At the DFT-r2SCAN level, monoclinic OSbSe<sub>2</sub>Y in C2/m, no. 12 shows a magnetization M of 0.00 μB/atom.
According to DD-RSH-CAM with spin-orbit coupling, orthorhombic lead fluoroiodide in Pnma, no. 62 has a theoretical bandgap energy of 3.44 eV.
Experiment gives AlF3 (R-3c) a volume of 10.92 Å³/atom (diffraction). According to DFT-HSE06, monoclinic aluminum trifluoride in C2/c, no. 15 has a volume per atom of 11.1 Å3/atom.
According to r2SCAN+rVV10, TlPaSe3 in P63mc has a ΔH<sub>f</sub> of -1.10 eV per atom.
When MnWO4 (monoclinic, P2/c) is measured, the formation enthalpy is -1305 kJ/mol (298 K). According to r2SCAN+U, tetragonal manganese(II) tungstate in I4<sub>1</sub>md, no. 109 has a ΔH<sub>f</sub> of -2.16 eV per atom.
When NaSbS2 (monoclinic, C2/c) is measured, the band gap is 1.73 eV (powder, 300 K, UV-Vis diffuse reflectance). At the DFT-HSE06 level, monoclinic sodium antimony disulfide in C2/m, no. 12 shows a theoretical bandgap energy of 0.89 eV.
At the DFT-HSE06 level, monoclinic CoSeSi in P2<sub>1</sub>/c, no. 14 shows a theoretical minimum direct band gap of 0.72 eV.
According to DFT-PBE, cubic CrSbSe in P2<sub>1</sub>3, no. 198 has a ΔH<sub>f</sub> of -0.20 eV per atom.
According to r2SCAN+U, Cs7Co2O6(O2)2 in Fmmm has a largest atomic magnetic moment of 2.82 μ_B, a magnetization of 0.29 T and a magnetic energy difference ΔE = E<sub>other</sub> − E<sub>FM</sub> (lowest-energy other order) of 12 meV per magnetic atom.
At the r2SCAN+rVV10 level, K2MoCl4 in P4/mmm shows a ΔH<sub>f</sub> of -1.79 eV per atom.
According to DFT-r2SCAN, tetragonal Ga<sub>2</sub>InOs in P4<sub>2</sub>/mnm, no. 136 has a magnetization M of 0.00 μB/atom.
According to DD-r2SCANH, Na2LiAlF6 in Fm-3m has a theoretical bandgap energy of 13.53 eV.
At the r2SCAN+rVV10 level, monoclinic AuClCsF<sub>2</sub> in C2/m, no. 12 shows a ρ<sub>calc</sub> of 5.34 g/cc and a cohesive energy (E<sub>coh</sub>) of 3.25 eV per atom.
According to r2SCAN+rVV10, trigonal Cl<sub>2</sub>IrTh<sub>2</sub> in P-3m1, no. 164 has a smallest principal plasma frequency of 0.39 eV, a largest principal plasma frequency of 3.08 eV, an RMS Fermi velocity v<sub>F</sub>,rms of 3.44 10⁵ m/s, a ρλ product of 26.9 10⁻¹⁶ Ω m², a best-axis ρλ product of 18.1 10⁻¹⁶ Ω m² and a highest ρλ among the transport axes of 990.8 10⁻¹⁶ Ω m².
According to DFT-r2SCAN, orthorhombic IrPSb in P2<sub>1</sub>2<sub>1</sub>2, no. 18 has a volume per atom of 18.7 Å3/atom.
At the DFT-r2SCAN level, orthorhombic potassium formate in Cmcm, no. 63 shows a volume per atom of 13.7 Å3/atom.